Simulation summary

Formula  Space group  System  Functional  Remark  Mean atomic volume [A^3/atom]  experiment
Fr2AgCl6  Fm-3m  at 1.5 GPa  r2SCAN  -  28.6  -
gamma′-TiCo$_{3}$  -  -3% isotropic strain within the (110) plane  r2SCAN  doubtful  11.1  unstrained TiCo3 (Pm-3m): volume 11.80 Å³/atom (diffraction)